First-principles data

According to MACE-MPA-0 (machine-learned potential), Hf2 V1 W3 [P4/mmm] has a bulk modulus B0 of 193 GPa. At the vdW-DF-cx level, Ti2Co3Al2 [R3m] (remark: doubtful: it includes the strain energy of another functional's geometry) shows a formation energy per atom of -0.14 eV atom⁻¹. According to EAM (force field), Co5 Ta2 W1 [Pmmm] (12 GPa) (remark: doubtful: it relaxed to a cell whose proportions differ from the given one's by over 8%) has a V/N of 12.4 Å³/atom. According to TPSS, AlB2 (aluminium diboride) [P6/mmm] (applied [11-20]–[1-100] shear of +1.2%) has an electronic DOS in a window of about ±0.2 eV centered on the Fermi energy of 0.123 states/eV per atom. At the DFT-r2SCAN level, TiNi4Sn3 [I4/mmm] shows an electronic DOS in a window of about ±0.2 eV centered on the Fermi energy of 0.431 states/eV per atom. According to PET-OMat-S (machine-learned potential), Ge1 Pd2 [P63/mmc] has a formation energy per atom of -0.41 eV atom⁻¹. According to PET-OMat-S (machine-learned potential), Ag1 Co2 Ti2 [P4/mbm] has a c44 of 49.38 GPa, a Poisson's ratio (Hill) of 0.327, a polycrystalline longitudinal sound velocity of 5.399 km/s, a S-wave velocity of the polycrystalline material of 2.736 km/s and a Debye temperature derived from elastic moduli of 377.8 K. According to revTPSS, N2 Ti3 [R-3c] has an electronic DOS in a window of about ±0.2 eV centered on the Fermi energy of 0.421 states/eV per atom. According to PET-MAD-S 1.6 (machine-learned potential), BaSrHfS4 [P21/m] has a lowest zone-center optical phonon frequency (negative if imaginary) of -61.35 cm-1. At the DFT (LDA) level, Au2 In2 Sn3 [I4/mmm] shows a calculated band gap of 0.00 eV. According to MS-B86bl, Al5 As2 N1 Sb2 [Cm] (1 GPa) has a V/N of 23.1 Å³/atom. At the evGW@r2SCAN level, O11 Sc2 Si4 [P-1] (+0.8% uniaxial strain parallel to [100]) shows a calculated direct gap Eg,dir of 8.283 eV. According to DFT-HSE06, Cu1 Mn2 Se4 [Fd-3m] (moments at tetrahedral angles) has a largest atomic spin magnetic moment of 3.830 μ_B. At the DFT-PBEsol level, Cu2 Ni2 O6 Te1 [C2/m] shows a V/N of 11.0 Å³/atom. According to DFT-r2SCAN, Ga1 Mn6 Pb5 Zr1 [P-6m2] (remark: not the ground state) has a c13 of 29.11 GPa, a c33 of 122.4 GPa, a c44 of 29.07 GPa, a largest atomic spin magnetic moment of 4.043 μ_B, a Poisson's ratio (Hill) of 0.248 and a polycrystalline longitudinal sound velocity of 3.356 km/s. At the GFN1-xTB (tight binding) level, Bi3 Sb1 Se1 Te5 [R3m] ((0001) in-plane biaxial strain of +3%) shows a V/N of 30.0 Å³/atom. At the DFT-PBEsol level, Mn1 Ta2 [I4/mmm] shows a bulk modulus B0 of 241 GPa. At the DFT-HSE06 level, AgY3As2Te2 [P-4m2] shows a calculated direct gap Eg,dir of 1.912 eV. At the DFT-r2SCAN level, AgInSe2 (AISe) [R-3m] (using the AgBiSe2 cell parameters) shows an electronic DOS in a window of about ±0.2 eV centered on the Fermi energy of 0.192 states/eV per atom and a ⟨vF⟩ of 3.195 10⁵ m/s. According to SOGGA, Ge5 Si5 Sn6 [P3m1] ((0001) in-plane biaxial strain of -1%) has a V/N of 25.3 Å³/atom. According to rev-vdW-DF2, Hf4ZrS10 [P-3m1] has a V/N of 22.0 Å³/atom. According to DFT-PBEsol, Co4 Ir3 [Immm] has an electronic DOS in a window of about ±0.2 eV centered on the Fermi energy of 1.302 states/eV per atom, a spin polarization ratio near the Fermi energy of -7.79 % and a largest atomic spin magnetic moment of 1.108 μ_B. At the BEEF-vdW level, Co1 Ga1 Ge1 Sc2 [C2/m] shows an electronic DOS in a window of about ±0.2 eV centered on the Fermi energy of 0.685 states/eV per atom. According to r2SCAN+rVV10, AgCrP2S6 (silver chromium thiophosphate) [P2/c] (+2.4% uniaxial strain parallel to [001]) (remark: not the ground state) has a unit-cell parameter a of 6.771 Å, a cell length b of 10.48 Å, a lattice parameter c of 6.056 Å, a mass density of 3.344 g cm⁻³, a ⟨dNN⟩ of 2.125 Å and a smallest first-neighbour distance of chromium of 2.429 Å. Measurements on AgCrP2S6 (P2/c) find a = 6.745, b = 10.632 Å (powder, X-ray diffraction, on the paper's own axes).